DFT results

* SnO2 [P6222]: DFT (r2SCAN) (remark: doubtful: it includes the strain energy of another functional's geometry) formation energy from the elements -1.41 eV atom⁻¹ [experiment: SnO2 (rutile, P42/mnm): formation enthalpy = -138.8 kcal/mol]
* Cd7S4Se3 [R3m]: DFT (PBEsol) directionally averaged hole effective mass (harmonic mean) 0.257 m_e
* Cd2HgZn3S6 [P3m1]: MACE-MPA-0+D3(BJ) (machine-learned potential) volume per atom 22.4 A^3/atom
* ZnSnO2 [P4mm]: rev-vdW-DF2 volume per atom 17.3 A^3/atom
* NbRh6Ge6 [P6/mmm]: MACE-MPA-0 (machine-learned potential) wavenumber of the lowest-lying optical phonon at the Brillouin zone centre (negative if imaginary) -102.7 1/cm
* KCoV2O7 [P2/c]: DFT (r2SCAN) largest local magnetic moment (spin contribution) 0.000 Bohr magnetons
* rock-salt AlAs: DFT (PBEsol) volume per atom 18.1 A^3/atom [experiment: AlAs (F-43m): volume = 22.67 Å³/atom (diffraction)]
* LaRu2Ge2 [I4/mmm], biaxially strained by +1% in the (110) plane: MACE-MPA-0 (machine-learned potential) volume per atom 19.6 A^3/atom
* MoReS4, two-dimensional (2D) nanosheet, ε_xx = +1%, other strain components zero, x ∥ shortest lattice vector: DFT (LDA) calculated energy band gap 0.00 eV
* Ru2NiAl [Fm-3m], at 2 GPa: DFT (PBEsol) density of states N(E) averaged over approximately E_F ± 0.2 eV 1.117 states/eV per atom, mean carrier speed at the Fermi energy 2.792 10⁵ m/s
* RuNi [R-3m]: DFT (PBE) unit-cell edge length a 2.620 Å, length of lattice vector c 12.62 Å, D_calc 10.62 g/cc, nearest-neighbor distance averaged over all atoms 2.590 Å, shortest Ru–neighbor distance in the first coordination shell 2.590 Å, maximum distance from Ru to its first-shell neighbors 2.620 Å
* ScN [P63mc], lattice fixed to that of InN: DFT (PBE) elastic constant C33 121.3 GPa, elastic constant C44 56.80 GPa, Hill-averaged Poisson ratio 0.264, polycrystalline longitudinal sound velocity 7.239 km/s, shear sound speed (polycrystalline) 4.102 km/s, Debye temperature Θ_D from the average sound velocity 537.9 K [experiment: unstrained ScN (Fm-3m): Debye temperature = 721 K]
* Cu2GaAlO4 [P-3m1], +3.6% biaxial strain in the (10-10) plane: GW (G0W0@PBE) calculated lowest direct bandgap 3.014 eV
* Al2TeSe, sheet: DFT (LDA) (remark: doubtful) conduction band minimum below the vacuum level 3.90 eV
* NaCu3O2 [R-3m], at 10 GPa: DFT (PBEsol) unit-cell edge length a 5.891 Å, length of lattice vector c 7.738 Å, D_calc 5.262 g/cc, nearest-neighbor distance averaged over all atoms 1.825 Å, shortest Na–neighbor distance in the first coordination shell 2.061 Å, maximum distance from Na to its first-shell neighbors 2.061 Å
* WNi2Al [Fm-3m]: PET-OMat-S (machine-learned potential) formation energy from the elements -0.15 eV atom⁻¹
* IrSn2 [Fm-3m]: optB88-vdW volume per atom 22.3 A^3/atom [experiment: volume = 21.22 Å³/atom (diffraction)]
* ZrZn3 [Fm-3m]: DFT (r2SCAN) density of states N(E) averaged over approximately E_F ± 0.2 eV 0.300 states/eV per atom, mean carrier speed at the Fermi energy 5.765 10⁵ m/s
* Cs2Au2Br3Cl3 [Fmm2], biaxially strained by -1.2% in the (100) plane: PBE0@PBE calculated energy band gap 1.79 eV
* Cu2HgSiS4 [I-4]: PET-MAD-S 1.6 (machine-learned potential) compression modulus 74 GPa
* wurtzite GaN, biaxially strained by +0.75% in the (0001) plane: Stillinger-Weber (force field) volume per atom 11.6 A^3/atom [experiment: unstrained GaN (P63mc): volume = 11.52 Å³/atom (diffraction)]
* KAuS5 [Ibam]: DFT (PBE) (remark: doubtful: the differences between the cells may be largely numerical noise or rounding) average electron effective mass 0.93 m_e
* Cu2CN2 [I4/mmm], biaxially strained by -2.25% in the (100) plane: DFT (PBEsol) volume per atom 11.7 A^3/atom
* VFe3N [Pm-3m]: rSCAN (remark: doubtful) calculated energy band gap 0.00 eV
* SrGeP2 [P3m1]: DFT (PBEsol) (remark: doubtful) density of states N(E) averaged over approximately E_F ± 0.2 eV 0.406 states/eV per atom
* NbN [Fm-3m]: DFT (r2SCAN) density of states N(E) averaged over approximately E_F ± 0.2 eV 0.427 states/eV per atom, mean carrier speed at the Fermi energy 8.954 10⁵ m/s
* Mg3Zn5S4Se4 [Pm]: SCAN calculated lowest direct bandgap 2.424 eV
* TiF2Cl2 [Cmmm], (010) plane strained biaxially by +1%, remaining dimensions unchanged: rev-vdW-DF2 elastic strain energy 1.697 meV/atom, average in-plane stress (tensile positive) 1.528 GPa
* GaBP2 [R3m], biaxially strained by -1% in the (0001) plane: PBE+D4 volume per atom 15.3 A^3/atom
* wurtzite CdTe [P63mc]: WC elastic constant C33 71.85 GPa, elastic constant C44 11.68 GPa, Hill-averaged Poisson ratio 0.350, polycrystalline longitudinal sound velocity 3.209 km/s, shear sound speed (polycrystalline) 1.540 km/s, Debye temperature Θ_D from the average sound velocity 159.2 K [experiment: CdTe (F-43m): longitudinal speed of sound = 3.08 km/s; CdTe (cubic, F-43m): Debye temperature = 160 K; CdTe (zincblende, F-43m): Poisson's ratio = 0.41, transverse speed of sound = 1.7 km/s (300 K)]
* AgCrZrSe4 [P2/m]: DFT (PBEsol) largest local magnetic moment (spin contribution) 2.926 Bohr magnetons
* ScVCl6 [P-31m]: DFT (r2SCAN) calculated energy band gap 0.00 eV